Computed values

ordered Hf₀.₇₅Ti₀.₂₅Se₂ [#166], under an applied pressure of 4.5 GPa by r2SCAN+D3(BJ) → lattice parameter along the a axis 7.254 Å, lattice parameter c 17.84 Å, volumetric mass density 7.449 g/cm³, ⟨dNN⟩ 2.584 Å, min. Hf–1NN distance 2.623 Å, largest Hf–ligand distance in the first coordination shell 2.625 Å
MgHg3S2Se2 [R3m], -2% biaxial strain in the (0001) plane by DFT (PBEsol) → ΔE vs. the undeformed cell 6.070 meV atom⁻¹, avg. in-plane stress (+ = tension) -1.804 GPa
Hg₃Be₂S₄Se [#44] by MACE-MPA-0 (machine-learned potential) (remark: without LO-TO splitting) → top zone-centre optical mode 500 cm-1
ordered Ta₀.₂₅Nb₀.₇₅B [#221], +0.8% strain applied along the [110] axis by SG4 → near-Fermi-level density of states (DOS, window half-width ≈ 0.2 eV) 0.214 states/eV per atom, ΔE vs. the undeformed cell 0.839 meV atom⁻¹, axial stress under uniaxial loading (tensile positive) 2.892 GPa
ReTe₂Cl₁₂ [#2] by r2SCAN+rVV10 → highest spin moment of any atom 2.394 μ_B
PuB₂C [#166], biaxially strained by +4.5% in the (101̄0) plane, cell otherwise fixed by r2SCAN meta-GGA → near-Fermi-level density of states (DOS, window half-width ≈ 0.4 eV) 0.669 states/eV per atom, spin polarization near the Fermi level 68.16 %, highest spin moment of any atom 4.506 μ_B
ordered Zn₀.₅Cd₀.₅P₄ [#2] by PET-MAD-S 1.6 (machine-learned potential) → modulus of rigidity (Hill average) 31.04 GPa, E_Hill 79.67 GPa, Hill-averaged Poisson ratio 0.283, polycrystalline longitudinal elastic wave velocity vl 5.317 km/s, transverse sound velocity vt of the polycrystalline aggregate 2.923 km/s, Debye temperature ΘD from the average sound velocity 360.7 K
LaH2Br [R-3m] by rev-vdW-DF2 (remark: without LO-TO splitting) → top zone-centre optical mode 1101 cm-1
Co-Ni-Al compound Co₂NiAl [#123] by DFT (PBEsol) → near-Fermi-level density of states (DOS, window half-width ≈ 0.2 eV) 1.220 states/eV per atom, ⟨vF⟩ 1.826 10⁵ m/s, spin polarization near the Fermi level -73.06 %, highest spin moment of any atom 1.333 μ_B
Pt-Ag-Cu-Al compound PtAgCuAl [#47] by DFT (PBEsol) → lowest zone-centre optic mode frequency (negative when imaginary) 88.20 cm-1
BaCaPb4 [Pnma], +4.5% biaxial strain in the (010) plane by PET-OMat-S (machine-learned potential) → volume 37 Å³ per atom
CdCuGe₂As₄ [#82], biaxially strained by +2.4% in the (001) plane, cell otherwise fixed by WC → calculated electronic band gap 0.0 eV
cubic BaPbO3 [Pm-3m] by vdW-DF-C09 → near-Fermi-level density of states (DOS, window half-width ≈ 0.2 eV) 0.454 states/eV per atom
ordered In₀.₆₂₅Ga₀.₃₇₅P₀.₅As₀.₅ [#8], biaxially strained by +1.5% in the (010) plane, cell otherwise fixed by HSE06 hybrid DFT → calculated electronic band gap 0.8 eV
K₂CuAuC₄ (potassium copper gold carbide) [#123] by r2SCAN meta-GGA → volumetric mass density 3.508 g/cm³, ⟨dNN⟩ 1.862 Å, lattice parameter along the a axis 4.256 Å, lattice parameter c 10.11 Å, mean distance between the potassium site and the 8 closest atoms 3.074 Å
NiAs-type PdTe by r2SCAN-L → volume 22 Å³ per atom; vs measured: volume = 21.17 Å³/atom (diffraction)
Bi3Se3O2 [I4/mmm], at 6 GPa by HSE06+D3(BJ) → calculated Eg^dir 0.678 eV
Lu₂CoCuO₆ (lutetium cobalt copper oxide) [#148] by r2SCAN meta-GGA → volume 10 Å³ per atom
ordered Ta₀.₂Nb₀.₈N [#166], under an applied pressure of 6 GPa by rev-vdW-DF2 → near-Fermi-level density of states (DOS, window half-width ≈ 0.2 eV) 0.461 states/eV per atom
PbCd₂S₃ (lead cadmium sulfide) [#15] by r2SCAN meta-GGA → directionally averaged hole effective mass (harmonic mean) 0.335 m_0
Y₅Ti₃N₈ (yttrium titanium nitride) [#139], C2/m ordering, 58% unlike pairs by SevenNet-0 (machine-learned potential) → lowest zone-centre optic mode frequency (negative when imaginary) -189.7 cm-1
Mn-Co-Pd compound MnCo₃Pd [#44], biaxially strained by -3.6% in the (010) plane, cell otherwise fixed by HSE06 hybrid DFT → calculated electronic band gap 0.0 eV
Mn-Fe-Pd-Ni compound MnFe₂Pd₂Ni₇ [#25] by DFT (PBEsol) → net spin moment 1.2 μ_B/atom
MnInF6 [R-3m] by PBEsol+SOC → net spin moment 0.3 μ_B/atom